compound	symmetry	theory	volume per atom [Å^3/atom]	experimental value
hafnium zirconium carbide HfZr$_{2}$C$_{2}$	Fddd	r²SCAN	15.5	-
barium yttrium oxide BaY$_{2}$O$_{4}$	Pnma	r²SCAN	15.6	-
lithium yttrium sulfide LiYS$_{2}$	R-3m	r²SCAN	20.4	-
titanium tantalum nitride TiTaN	P3m1	r²SCAN	12.8	-
AgPO$_{4}$	C2/c	r2SCAN+rVV10	13.2	-
Zn3Mo2O9	P21/m	r2SCANh	14.6	volume 14.68 Å³/atom (diffraction)
niobium silicide Nb$_{3}$Si$_{2}$	P4/mbm	r2SCAN+rVV10	15.8	-
Ag2TeS3	Cc	rev-vdW-DF2	22.3	volume 22.90 Å³/atom (diffraction)
Sr5Bi3O12	P-1	r²SCAN	15.4	-
lanthanum tantalum oxide LaTaO$_{4}$	Cmc2$_{1}$	r²SCAN	13.7	volume 13.72 Å³/atom (diffraction)
T2-Mo$_{5}$SiB$_{2}$	-	r²SCAN	12.6	volume 12.46 Å³/atom (diffraction)
La$_{2}$Zr$_{2}$O$_{5}$Se$_{2}$	I4/mmm	r²SCAN	18.8	-
Bi5Ir2O12	C2/m	r2SCAN+rVV10	14.3	-
Cu2CdSnSeS3	Cm	HSE06+D3	21.3	-
Ra4Al2O7	P21/c	r²SCAN	18.3	-
Cs-Pd-Ag compound Cs$_{2}$PdAg$_{2}$	Immm	r²SCAN	31.7	-
Cu3AsSe4	Pmn21	r2SCANh	21.2	-
thallium hafnium telluride TlHfTe$_{2}$	P-3m1	r2SCAN+rVV10	30.0	-
praseodymium cobalt gallium carbide Pr$_{2}$Co$_{2}$GaC	Immm	r²SCAN	18.5	-
barium magnesium oxide BaMgO$_{2}$	P3$_{1}$21	r2SCAN0	16.7	-
PbReO$_{4}$Cl	Pmn2$_{1}$	r2SCAN+rVV10	16.6	volume 17.10 Å³/atom (173 K, diffraction)
Ag3Al	Fm-3m	r²SCAN	16.7	-
CaTeO3	P21	r²SCAN	17.2	volume 17.48 Å³/atom (diffraction)
B2 IrAl	-	r²SCAN	13.4	-
Ag$_{2}$PbSeS$_{2}$	Cmc2$_{1}$	HSE06+D3	25.4	-
NaSrHfTaO6	Pc	r²SCAN	12.8	-
Ti$_{3}$SiN$_{2}$	P6$_{3}$/mmc	r²SCAN	11.3	-
zinc-blende CaTe	-	r2SCAN+rVV10	43.7	CaTe (Fm-3m): volume 31.93 Å³/atom (diffraction)
Hg$_{3}$(AsO$_{4}$)$_{2}$	R-3m	r²SCAN	12.7	Hg3(AsO4)2 (P21/c): volume 14.58 Å³/atom (298 K, diffraction)
hafnium boride Hf$_{2}$B$_{3}$	Cmcm	r²SCAN	11.1	-
Mg$_{2}$Al$_{4}$Ge$_{5}$O$_{18}$	Cccm	r²SCAN	14.8	-
lutetium tantalum oxide LuTaO$_{4}$	P2/c	HSE06	12.4	volume 11.92 Å³/atom (diffraction)